When LiF (space group Fm-3m) is calculated with PBE+D3, the atomic volume is 8.1 Å³ per atom. Measurements on LiF (Fm-3m) find a volume of 8.17 Å³/atom (diffraction).
When α-germanium(II) telluride (space group R3m) (-1% biaxial strain in the (0001) plane) is calculated with DFT-r2SCAN, the atomic volume is 27.6 Å³ per atom. Measurements on unstrained GeTe (Fm-3m) find a volume of 27.16 Å³/atom (diffraction).
When 2H-SiC (space group P63mc) (-0.75% biaxial strain in the (10-10) plane) is calculated with EDIP (force field), the atomic volume is 10.3 Å³ per atom. When unstrained SiC (P63mc) is measured, the volume is 10.34 Å³/atom (diffraction).
We ran PET-OMat-S (machine-learned potential) on B2 TiRu (space group Pm-3m) (+2% biaxial strain in the (110) plane) and found that its atomic volume is 15.0 Å³ per atom. In the lab, unstrained TiRu (Pm-3m) shows a volume of 14.42 Å³/atom (diffraction).
When PbSn$_2$ (space group Fm-3m) is calculated with DFT-PBE, the atomic volume is 34.5 Å³ per atom.
We ran PET-OMAD-S (machine-learned potential) on AlIn3Sb4 (space group P-43m) and found that its atomic volume is 33.1 Å³ per atom.
When Li2O (space group Fm-3m) (+1.2% biaxial strain in the (111) plane) is calculated with PBE+D3, the atomic volume is 7.9 Å³ per atom. Experiment gives unstrained Li2O (Fm-3m) a volume of 8.18 Å³/atom (diffraction).
We ran DFT-r2SCAN on NbSiAs (space group P4/nmm) (at 6 GPa) and found that its atomic volume is 15.6 Å³ per atom. In the lab, NbSiAs (P4/nmm) at ambient pressure shows a volume of 16.04 Å³/atom (diffraction).
We ran PET-OMAD-S (machine-learned potential) on rock-salt lead monoselenide (at 6 GPa) and found that its atomic volume is 25.7 Å³ per atom. In the lab, PbSe (Fm-3m) at ambient pressure shows a volume of 28.45 Å³/atom (120 K, diffraction).
When half-Heusler ScPtSb is calculated with PBEsol+SOC, the atomic volume is 20.9 Å³ per atom.
We ran DFT-r2SCAN on Ti2AlN (space group P63/mmc) (at 15 GPa) and found that its atomic volume is 12.1 Å³ per atom.
When CaGaSiH (space group P3m1) (-1.5% biaxial strain in the (0001) plane) is calculated with DFT-PBEsol, the atomic volume is 16.1 Å³ per atom. Experiment gives unstrained CaGaSiH (P3m1) a volume of 17.26 Å³/atom (diffraction).
We ran DFT-PBE on VGa$_2$ (space group P6/mmm) and found that its atomic volume is 14.9 Å³ per atom.
When otavite (cadmium(II) carbonate) (space group R-3c) (+0.75% uniaxial strain along [0001]) is calculated with DFT-PBEsol, the atomic volume is 11.5 Å³ per atom. Experimentally, unstrained CdCO3 (R-3c) has a volume of 11.39 Å³/atom (diffraction).
We ran DFT-PBE on wurtzite InN (space group P63mc) and found that its atomic volume is 16.3 Å³ per atom. Measurements on InN (P63mc) find a volume of 15.39 Å³/atom (diffraction).
We ran DFT-r2SCAN on fcc Ir (space group Fm-3m) and found that its atomic volume is 14.3 Å³ per atom. As measured, Ir (Fm-3m) has a volume of 14.15 Å³/atom (diffraction).
We ran DFT-r2SCAN on BeZnSTe (space group R3m) and found that its atomic volume is 21.4 Å³ per atom.
When Cu3In2GaO6 (space group C2/m) is calculated with PET-OMAD-S (machine-learned potential), the atomic volume is 12.7 Å³ per atom.
When rock-salt lanthanum monoselenide (+1% biaxial strain in the (001) plane) is calculated with DFT-PBE, the atomic volume is 29.0 Å³ per atom. In the lab, unstrained LaSe (Fm-3m) shows a volume of 27.65 Å³/atom (diffraction).
We ran rSCAN on plumbous chloride (space group Fm-3m) and found that its atomic volume is 28.1 Å³ per atom. As measured, PbCl2 (Pnma) has a volume of 25.91 Å³/atom (diffraction).
When cubic mercury(II) telluride (space group F-43m) (at 8 GPa) is calculated with PBEsol+D3(BJ), the atomic volume is 29.4 Å³ per atom. Experiment gives HgTe (F-43m) at ambient pressure a volume of 33.85 Å³/atom (diffraction).
We ran DFT-PBE on carbon (space group Fd-3m) (at 9 GPa) and found that its atomic volume is 5.6 Å³ per atom. Measurements on C (Fd-3m) at ambient pressure find a volume of 5.67 Å³/atom (diffraction).
We ran DFT-PBEsol on B$_2$PSb (space group P-4m2) (at 8 GPa) and found that its atomic volume is 13.7 Å³ per atom.
We ran MACE-MPA-0 (machine-learned potential) on cubic caesium silver antimony chloride and found that its atomic volume is 32.4 Å³ per atom. Experiment gives Cs2AgSbCl6 (Fm-3m) a volume of 30.32 Å³/atom (213 K, diffraction).
When BeZnSe$_2$ (space group R3m) (+1% biaxial strain in the (0001) plane) is calculated with DFT-PBEsol, the atomic volume is 19.9 Å³ per atom.
We ran DFT-PBEsol on Zr$_2$NbB$_6$ (space group R-3m) and found that its atomic volume is 9.7 Å³ per atom.
When BeAl$_2$Rh$_3$ (space group P-3m1) is calculated with DFT (LDA), the atomic volume is 12.0 Å³ per atom.
When GaAlN2 (space group P3m1) (+2% biaxial strain in the (11-20) plane) is calculated with DFT-PBEsol, the atomic volume is 11.3 Å³ per atom.
We ran DFT-r2SCAN on AlInN2 (space group R-3m) and found that its atomic volume is 10.4 Å³ per atom.
When PbZnS$_2$ (space group P-4m2) is calculated with DFT-r2SCAN, the atomic volume is 26.4 Å³ per atom.
When Na$_2$HI (space group P4/mmm) is calculated with DFT (LDA), the atomic volume is 25.6 Å³ per atom.
We ran PET-OMAD-S (machine-learned potential) on CdS (space group P63/mmc) and found that its atomic volume is 20.0 Å³ per atom. In the lab, CdS (F-43m) shows a volume of 24.81 Å³/atom (diffraction).